Simulation summary

crystal & space group & system & method & remark & ΔE$_f$ [eV] & measured \\
\hline
LiRuGa$_4$ & No. 123 & neutral lithium vacancy (V$_{Li}$), 24-atom cell, from the pure elements & DFT-LDA & doubtful: it includes the strain energy of another functional's geometry & 1.32 & - \\
ordered Ga$_{0.5}$Al$_{0.5}$Sb & No. 160 & neutral aluminum-on-antimony antisite (Al$_{Sb}$) (next to 3 Al and 1 Ga), 28-atom cell, from the pure elements & SevenNet-0 (machine-learned potential) & - & 1.41 & - \\
Ga$_2$Al$_2$GeO$_8$ & No. 8 & neutral aluminum vacancy (V$_{Al}$) (6-fold site), 26-atom cell, from the pure elements & RPBE & doubtful: it includes the strain energy of another functional's geometry & 11.85 & - \\
InAlP2 & P-4m2 & neutral In-on-Al antisite, 32-atom cell, from the pure elements & DFT (PBEsol) & - & 0.73 & - \\
YPtSb & F-43m & neutral Sb-on-Y antisite, 24-atom cell, from the pure elements & PET-OMAD-S (machine-learned potential) & - & 3.61 & - \\
ordered Mg$_{0.5}$Zn$_{0.5}$O & No. 160 & neutral zinc vacancy (V$_{Zn}$), 28-atom cell, from the pure elements & PBEsol+D3(BJ) & - & 6.61 & - \\
SrAuSi$_3$ & No. 107 & neutral nitrogen in an interstitial position (N$_{i}$), under +0.75% of biaxial strain in the (001) plane (on the ordered crystal's own axes), 25-atom cell, from the pure elements & r²SCAN+D3(BJ) & - & -0.31 & - \\
LiAlO2 & P41212 & neutral O vacancy, 32-atom cell, from the pure elements & MACE-MPA-0 (machine-learned potential) & - & 6.75 & - \\
ZrTi3O8 & Pm & neutral Ti interstitial, 24-atom cell, from the pure elements & MACE-MPA-0 (machine-learned potential) & doubtful & 0.56 & - \\
LaPdGa$_3$ & No. 119 & neutral gallium vacancy (V$_{Ga}$) (5-fold site), 25-atom cell, from the pure elements & DFT-LDA & - & 1.64 & - \\
LaYTa$_2$O$_8$ & No. 5 & neutral yttrium-on-tantalum antisite (Y$_{Ta}$) (site 1 of 2), 24-atom cell, from the pure elements & PET-OMat-S (machine-learned potential) & - & 3.85 & - \\
CdHgSSe & R3m & neutral Hg vacancy, 28-atom cell, from the pure elements & PET-OMat-S (machine-learned potential) & - & 2.47 & - \\
TiSiC$_2$ & No. 156 & neutral carbon vacancy (V$_{C}$) (site 6 of 8), 48-atom cell, from the pure elements & DFT (PBE) & - & 1.10 & - \\
ordered W$_{0.25}$Mo$_{0.75}$Se$_2$ & No. 187 & neutral tungsten-on-molybdenum antisite (W$_{Mo}$) (site 1 of 2), 48-atom cell, from the pure elements & PBE+D3(BJ) & - & 0.34 & - \\
Sc2AlN3 & P-3m1 & neutral Sc vacancy (site 1 of 3), 48-atom cell, from the pure elements & DFT (PBE) & - & 9.00 & - \\
fcc Pt & - & neutral platinum vacancy (V$_{Pt}$), 27-atom cell, from the pure elements & GFN1-xTB (tight binding) & - & -0.34 & Pt (Fm-3m): vacancy formation energy 1.35 eV (by positron annihilation) \\
ordered GeS$_{0.5}$Se$_{0.5}$ & No. 160 & neutral hydrogen in an interstitial position (H$_{i}$), 28-atom cell, from the pure elements & DFT-LDA & - & 1.14 & - \\
CoNi$_3$ & No. 65 & neutral nickel-on-cobalt antisite (Ni$_{Co}$), 32-atom cell, Co-rich & PET-OMat-S (machine-learned potential) & - & -0.09 & - \\
LaFeSi & No. 129 & neutral silicon vacancy (V$_{Si}$), 24-atom cell, from the pure elements & DFT (PBEsol) & - & 4.14 & - \\
ordered Zr$_{0.75}$Hf$_{0.25}$O$_2$ & No. 38 & neutral lithium in an interstitial position (Li$_{i}$), 24-atom cell, from the pure elements & PW91 & doubtful: it includes the strain energy of another functional's geometry & 1.77 & - \\
BiSb$_5$Se$_3$Te$_6$ & No. 1 & neutral tellurium-on-antimony antisite (Te$_{Sb}$) (site 2 of 5), 30-atom cell, from the pure elements & PBE+D3(BJ) & - & 0.90 & - \\
In$_6$P$_5$Sb & No. 1 & neutral phosphorus-on-indium antisite (P$_{In}$) (site 5 of 6), 36-atom cell, from the pure elements & DFT (PBEsol) & - & 2.31 & - \\
Li2MnCl4 & Fmmm & neutral Li-on-Mn antisite, 28-atom cell, from the pure elements & revPBE & doubtful: it includes the strain energy of another functional's geometry & -0.32 & - \\
NaH & No. 225 & neutral hydrogen vacancy (V$_{H}$), 32-atom cell, H-rich & DFT (PBEsol) & doubtful & 1.15 & - \\
Li$_2$CuO$_2$ & No. 71 & neutral oxygen vacancy (V$_{O}$), 25-atom cell, from the pure elements & DFT (PBE) & - & 2.35 & - \\
CoNi3Si8 & Pmmm & neutral Si vacancy (next to 1 Co and 3 Ni), 24-atom cell, from the pure elements & DFT-LDA & - & 1.73 & - \\
CsCl-type LiHg & No. 221 & neutral lithium vacancy (V$_{Li}$), 32-atom cell, Li-rich & SCAN & doubtful: it includes the strain energy of another functional's geometry & 1.17 & - \\
ordered KI$_{0.75}$Cl$_{0.25}$ & No. 221 & neutral chlorine vacancy (V$_{Cl}$), 32-atom cell, from the pure elements & DFT (PBE) & doubtful & 4.11 & - \\
CdZn$_2$O$_3$ & No. 8 & neutral cadmium-on-zinc antisite (Cd$_{Zn}$) (site 2 of 4), 36-atom cell, from the pure elements & DFT (PBEsol) & - & 1.04 & - \\
ScGa3Al2N6 & Cm & neutral Ga vacancy (site 3 of 3), 36-atom cell, from the pure elements & r²SCAN+rVV10 & doubtful: it includes the strain energy of another functional's geometry & 7.43 & - \\
ordered Ga$_{0.5}$Al$_{0.5}$Sb$_{0.5}$As$_{0.5}$ & No. 160 & neutral aluminum-on-gallium antisite (Al$_{Ga}$), 28-atom cell, from the pure elements & PET-MAD-S 1.6 (machine-learned potential) & - & -0.06 & - \\
YRh2 & Fd-3m & neutral Rh vacancy, 24-atom cell, Rh-rich & DFT (PBE) & doubtful: it includes the strain energy of another functional's geometry & 2.11 & - \\